compound & symmetry & case & theory & remark & result & experimental value \\
\hline
monoclinic Na$_3$SmDy$_2$S$_6$ & C2/m, No. 12 & - & HSE06 & 4f levels left out & calculated least direct gap 3.52 eV & - \\
orthorhombic Zr$_2$AtBr$_5$ & Amm2, No. 38 & - & r2SCAN shifted to the HSE06 gap with spin–orbit coupling & - & refractive index at 589 nm (along a) 1.08; refractive index at 589 nm (along b) 2.12; refractive index at 589 nm (along c) 2.29 & - \\
orthorhombic Mg$_4$AuSn & Pnma, No. 62 & - & r²SCAN & - & resistivity times mean free path along worst axis 23.2 ×10⁻¹⁶ Ω m² & - \\
tetragonal La$_2$Pd$_4$Ge$_3$P & P$\bar{4}$m2, No. 115 & - & r²SCAN & - & energy of formation -0.91 eV/atom & - \\
CoIr6Zn & C2/m & - & r²SCAN & - & elastic constant (C44) 182 GPa; elastic constant (C55) 146 GPa; elastic constant (C66) 199 GPa; elastic constant (C15) -32.2 GPa; elastic constant (C25) -3.2 GPa; elastic constant (C35) 40.6 GPa & - \\
C6H4Cu2N2S2 & Ama2 & - & r2SCAN+rVV10 & - & volume 12.1 Å³/atom & volume = 12.71 Å³/atom (293 K, diffraction) \\
monoclinic sodium beryllium borate fluoride (NaBe$_2$(BO$_3$)F$_2$) & C2, No. 5 & - & HSE06 & - & calculated band gap 7.97 eV & - \\
tetragonal SrCu$_8$Zn$_4$ & I4/mmm, No. 139 & - & r²SCAN & - & shear modulus 33.0 GPa; Young's modulus 88.5 GPa; Poisson ratio 0.34; density 7.72 g/cm³; hydrostatic bulk modulus 91.7 GPa; universal anisotropy index 1.1 & - \\
orthorhombic Ca$_3$Br$_5$Cl & Cmmm, No. 65 & - & r2SCAN+rVV10 shifted to the HSE06 gap & - & onset of direct absorption at 1 per μm 6.37 eV; calculated onset above band gap 0.55 eV; onset of direct absorption at 10 per μm 6.72 eV; direct absorption at 589 nm 0.00 per μm; efficiency of an ideal solar cell 0.5 μm thick by direct absorption 0.0 % & - \\
orthorhombic Fe$_5$Ir & Cmmm, No. 65 & - & r²SCAN & - & states at the Fermi level 0.55 per eV per atom & - \\
monoclinic CaGa$_2$VO$_6$ & C2/c, No. 15 & - & r2SCAN+U & - & mean Bader basin volume (Ca) 12.4 Å³; mean Bader basin volume (Ga) 8.1 Å³; mean Bader basin volume (V) 8.9 Å³; mean Bader basin volume (O) 15.5 Å³ & - \\
tetragonal Cs$_2$K$_5$O$_2$Br$_3$ & I4/mmm, No. 139 & - & r2SCAN+rVV10 & - & field gradient Vzz (Cs) -11.9 ×10²¹ V/m²; field gradient's asymmetry (Cs) 0.00; quadrupole coupling size (Cs) 0.986 MHz; highest NQR line (Cs) 0.211 MHz; field gradient Vzz (O) -0.46 ×10²¹ V/m²; field gradient's asymmetry (O) 0.00 & - \\
monoclinic ZrV(PO$_4$)$_2$ & C2/m, No. 12 & - & r2SCAN+U & - & electrons per atom (filled shells, Zr 4d) 1.7; band centre from the valence band top (filled shells, Zr 4d) -6.90 eV; electrons per atom (filled shells, V 3d) 3.4; band centre from the valence band top (filled shells, V 3d) -0.95 eV; electrons per atom (filled shells, P 3p) 1.0; band centre from the valence band top (filled shells, P 3p) -7.91 eV & - \\
tetragonal Ag$_{12}$Zn$_3$In & P4/mmm, No. 123 & - & r²SCAN & - & absorption of a small sphere in water (400 to 700 nm) 26 μm²/μm³; absorption of a small sphere in water (700 to 1350 nm) 1.1 μm²/μm³ & - \\
ScNi4Ga2 & Fmmm & - & r²SCAN & - & field gradient Vzz (Sc) 2.53 ×10²¹ V/m²; field gradient's asymmetry (Sc) 0.56; quadrupole coupling size (Sc) 13.5 MHz; highest NQR line (Sc) 2.79 MHz; field gradient Vzz (Ga) -6.58 ×10²¹ V/m²; field gradient's asymmetry (Ga) 0.64 & - \\
tetragonal MgIrNbO$_6$ & P4$_2$nm, No. 102 & Mössbauer signal from 193Ir nuclei & r²SCAN & - & isomer shift against Ir metal (Ir) -0.17 mm/s & - \\